Calculated properties

monoclinic Al2SrO4 by evGW0 => calculated Eg 7.7 eV [expt.: band gap = 6.5 eV]
monoclinic RbBS3 in P21/c, #14 by r²SCAN => calculated Eg 2.7 eV
orthorhombic CuK2As in Cmcm, #63 by r2SCAN+rVV10 => calculated Eg 1.3 eV
monoclinic V3ZrO9 in Cc, #9 by HSE06 => calculated Eg 2.0 eV